Simulation summary

PET-OMat-S (machine-learned potential) run on InBiO₂ in P6₃/mmc, -3.6% biaxial strain in the (11-20) plane (remark: without LO-TO splitting) finished: top optical phonon = 564 cm⁻¹
DFT-r2SCAN run on Ta₃PtN in Pm3̄m (remark: without LO-TO splitting) finished: top optical phonon = 651 cm⁻¹
DFT-PBEsol run on TaMoSi₃C₅ in R3m (remark: without LO-TO splitting) finished: top optical phonon = 820 cm⁻¹
DFT-r2SCAN run on In₂Ti₂O₇ in C2/m, -3% biaxial strain in the (001) plane, other dimensions held (remark: without LO-TO splitting) finished: top optical phonon = 945 cm⁻¹
DFT-r2SCAN run on spinel zinc gallium oxide, -0.5% uniaxial strain along [111] (remark: without LO-TO splitting) finished: top optical phonon = 712 cm⁻¹ [experiment: unstrained ZnGa2O4 (Fd-3m): highest zone-centre phonon 706 cm⁻¹ (powder, Raman)]
DFT-PBEsol run on Pb₂ZnSnTe₄ in P4mm (remark: without LO-TO splitting) finished: top optical phonon = 136 cm⁻¹
r²SCAN+D3(BJ) run on MgSe (magnesium selenide) in P4₂/mnm, +0.8% biaxial strain in the (100) plane (remark: without LO-TO splitting) finished: top optical phonon = 320 cm⁻¹
DFT-r2SCAN run on Ti₃Co₂Cu in P4/mmm, +3% biaxial strain in the (001) plane (remark: doubtful; without LO-TO splitting) finished: top optical phonon = 289 cm⁻¹
DFT-PBEsol run on CsBiSTe in R3m (remark: without LO-TO splitting) finished: top optical phonon = 203 cm⁻¹
HISS+SOC run on chalcopyrite copper gallium ditelluride, +2% uniaxial strain along [100] (remark: without LO-TO splitting) finished: top optical phonon = 214 cm⁻¹
DFT-r2SCAN run on Ba₂ZrSnO₆ in Fm3̄m (remark: without LO-TO splitting) finished: top optical phonon = 776 cm⁻¹
DFT-PBEsol run on ScBiO₃ in Cc, +3% biaxial strain in the (100) plane, other dimensions held (remark: without LO-TO splitting) finished: top optical phonon = 614 cm⁻¹
DFT (LDA) run on GePTe₃ in R3̄ (remark: without LO-TO splitting) finished: top optical phonon = 295 cm⁻¹
DFT-HSE06 run on L21 VNi₂Ga (remark: without LO-TO splitting) finished: top optical phonon = 234 cm⁻¹
PET-OMAD-S (machine-learned potential) run on YScIn2N4 in P4mm (remark: without LO-TO splitting) finished: top optical phonon = 614 cm⁻¹
DFT-PBEsol run on chalcopyrite zinc tin diphosphide, +1.6% uniaxial strain along [001], other dimensions held (remark: without LO-TO splitting) finished: top optical phonon = 342 cm⁻¹